Calculated properties

At the r2SCAN level, tetragonal AuSn$_4$ (space group I4$_1$/a) shows a formation energy of 0.08 eV per atom. Experimentally, AuSn4 (Aea2) has a formation enthalpy of -39.5 kJ/mol (solution calorimetry). According to r2SCAN+rVV10, monoclinic C$_9$H$_7$AgBF$_4$N$_7$ (space group P2$_1$/m) has a formation energy of -0.48 eV per atom. According to r2SCAN, B2 TiCo (space group Pm-3m) has a formation energy of -0.41 eV per atom. In the lab, it shows a formation enthalpy of -82.6 kJ/mol (298 K, direct synthesis calorimetry). At the r2SCAN level, hexagonal Ba$_5$CaMg$_3$ (space group P6$_3$/mcm) shows a formation energy of 0.00 eV per atom. At the r2SCAN level, monoclinic La$_2$Ru$_2$Ge$_2$C (space group C2/m) shows a formation energy of -0.73 eV per atom. According to r2SCAN+rVV10, Pb2S6Tl3U (space group C2/m) has a formation energy of -0.91 eV per atom. At the r2SCAN level, tetragonal Y$_3$Ir$_5$B$_2$ (space group P4/mbm) shows a formation energy of -0.79 eV per atom. At the r2SCAN level, tetragonal Ta$_2$Rh$_2$GaSb (space group I$\bar{4}$2d) shows a formation energy of -0.56 eV per atom. According to r2SCAN+rVV10, triclinic CsPb$_2$PdBr$_8$ (space group P$\bar{1}$) has a formation energy of -0.97 eV per atom. At the r2SCAN level, monoclinic Au$_4$ZnSn (space group P2/m) shows a formation energy of -0.07 eV per atom. According to r2SCAN, TiPd6Au5 (space group Cmmm) has a formation energy of -0.31 eV per atom. At the r2SCAN+rVV10 level, Sr2GeSbAs (space group P21/m) shows a formation energy of -0.90 eV per atom. At the r2SCAN+rVV10 level, orthorhombic Na$_2$MgI$_2$Br$_2$ (space group Cmmm) shows a formation energy of -1.55 eV per atom. According to r2SCAN, orthorhombic NdCoGa (space group Pnma) has a formation energy of -0.39 eV per atom. At the r2SCAN+rVV10 level, C12H7BrCl2O3S (space group P-1) shows a formation energy of -0.19 eV per atom. At the r2SCAN level, orthorhombic Pd$_3$Au$_2$In$_8$ (space group Cmmm) shows a formation energy of -0.41 eV per atom. At the r2SCAN level, Pd3Cu (space group I4/mmm) shows a formation energy of -0.06 eV per atom. At the r2SCAN level, tetragonal FeNi$_{14}$As (space group P4/mmm) shows a formation energy of -0.04 eV per atom. At the r2SCAN level, orthorhombic Sr$_2$TbInS$_5$ (space group Cmc2$_1$) shows a formation energy of -1.99 eV per atom. At the r2SCAN level, hexagonal V$_4$SnC$_2$P (space group P$\bar{6}$m2) shows a formation energy of -0.59 eV per atom. At the r2SCAN level, orthorhombic Mg$_5$TiAu$_6$ (space group Immm) shows a formation energy of -0.57 eV per atom. According to r2SCAN+rVV10, monoclinic K$_2$AgSbBr$_6$ (space group P2$_1$/c) has a formation energy of -1.17 eV per atom. According to r2SCAN+rVV10, triclinic CuRe$_2$(NH$_3$)$_4$O$_8$ (space group P$\bar{1}$) has a formation energy of -0.94 eV per atom. At the r2SCAN level, trigonal Fr$_2$Pb$_2$Ge$_2$O$_7$ (space group P$\bar{3}$m1) shows a formation energy of -1.73 eV per atom. At the r2SCAN+rVV10 level, monoclinic K$_3$PmHo$_2$S$_6$ (space group C2/m) shows a formation energy of -2.19 eV per atom. At the r2SCAN level, orthorhombic Cr$_2$FeIr$_3$ (space group Cmmm) shows a formation energy of -0.25 eV per atom. At the r2SCAN+U+rVV10 level, monoclinic PbCdMn$_2$Br$_8$ (space group P2/m) shows a formation energy of -1.09 eV per atom. At the r2SCAN level, GdPd2Cd (space group P63/mmc) shows a formation energy of -0.73 eV per atom. According to r2SCAN, Al8Fe4Nd (space group I4/mmm) has a formation energy of -0.35 eV per atom. According to r2SCAN, rhombohedral ordered Hf$_{0.8}$Zr$_{0.2}$ (space group R$\bar{3}$m) has a formation energy of 0.09 eV per atom. At the r2SCAN level, Zr6Co16Al7 (space group Fm-3m) shows a formation energy of -0.37 eV per atom. According to r2SCAN, monoclinic Pd$_4$Pt$_5$Cu$_2$ (space group C2/m) has a formation energy of -0.08 eV per atom.